Computed values

PBEsol gives MgZn2O3 (Cm) (Cm ordering, 39% unlike pairs) a theoretical band gap of 1.40 eV. Experiment gives MgZn2O3 (alloy, P63mc) a band gap of 3.99 eV (film, optical transmission).
HSE06@PBE predicts that Cd2ZnS3 (C2) (under biaxial strain of -1% in the (001) plane) has a theoretical band gap of 2.37 eV.
GW (G0W0@PBE) predicts that LuInN2 (P3m1) (on the lattice of ScInN2) (remark: doubtful) has a theoretical band gap of 0.50 eV.
SCAN predicts that GeBiSb3Se7 (P3m1) (remark: doubtful: the gap is so narrow that the bands may be crossed or inverted) has a theoretical band gap of 0.11 eV.
LDA predicts that NbMoN2 (P-3m1) (+1% biaxial strain in the (11-20) plane) has a theoretical band gap of 0.00 eV.
GLLB-SC predicts that ordered InAl0.5Ga0.5O3 (R3) (under biaxial strain of -3% in the (0001) plane) has a theoretical band gap of 4.25 eV.
HSE06@PBE gives strontium nitride chloride (R-3m) (+2% biaxial strain in (0001), no Poisson relaxation) a theoretical band gap of 3.00 eV.
HSE06 predicts that GeSi2O6 (C222) has a theoretical band gap of 6.60 eV.
PBE gives BaPb2Zr3O9 (Amm2) (under uniaxial strain of +3% in the [100] direction) a theoretical band gap of 3.09 eV.
PW91 predicts that ordered Cs0.5Rb0.5GeCl3 (P4/mmm) has a theoretical band gap of 0.63 eV.
PBE predicts that boron nitride (P63/mmc) (initial structure: NiAs type) has a theoretical band gap of 1.54 eV. When BN (phase not stated) is measured, the band gap is 6.0 eV (indirect).
PBEsol predicts that wurtzite beryllium oxide (under biaxial strain of +3.6% in the (0001) plane) has a theoretical band gap of 6.60 eV. When unstrained BeO (P63mc) is measured, the band gap is 10.6 eV.
GW (G0W0@PBE) predicts that 3C-silicon carbide (under biaxial strain of +3% in the (111) plane) has a theoretical band gap of 2.00 eV. When unstrained SiC (F-43m) is measured, the band gap is 2.3 eV.
GW (G0W0@PBEsol) gives ordered CuIn0.5Ga0.5O2 (P2/m) a theoretical band gap of 1.68 eV.
revPBE predicts that vanadium disulfide (Pa-3) (under biaxial strain of -1% in the (001) plane) has a theoretical band gap of 0.00 eV.
PBE predicts that Sr2CdGeO5 (Pmm2) (lattice parameters set to Ba2CdGeO5 values) has a theoretical band gap of 0.00 eV.
LDA predicts that ordered Al0.5In0.5Sb (Ima2) has a theoretical band gap of 0.59 eV.
PBE0 gives NbOCl3 (P42/mnm) (-3.6% biaxial strain in the (001) plane, other dimensions held) a theoretical band gap of 4.31 eV.
r2SCAN predicts that YHF (F-43m) (pressurized to 4 GPa) has a theoretical band gap of 0.00 eV.
LDA predicts that MnTaO2Se2 (Cmmm) has a theoretical band gap of 0.00 eV.
LDA gives AgInCuSn (Pm) a theoretical band gap of 0.00 eV.
HSE06 predicts that wurtzite InAs (P63mc) (+1% biaxial strain in the (11-20) plane) (remark: doubtful: the step to a band edge, which was taken from another method's bands, may not hold here) has a theoretical band gap of 0.00 eV. Experiment gives InAs (wurtzite, P63mc) a band gap of 0.44 eV (nanostructure, 300 K, polarized photocurrent spectroscopy).
GW (G0W0@PBEsol) gives STO (Amm2) (under biaxial strain of -1% in the (010) plane) a theoretical band gap of 3.62 eV. In experiments on unstrained SrTiO3 (perovskite), the band gap is 3.2 eV (approximate value).
LDA predicts that ordered In0.6Ga0.2Al0.2N (Cm) has a theoretical band gap of 0.39 eV.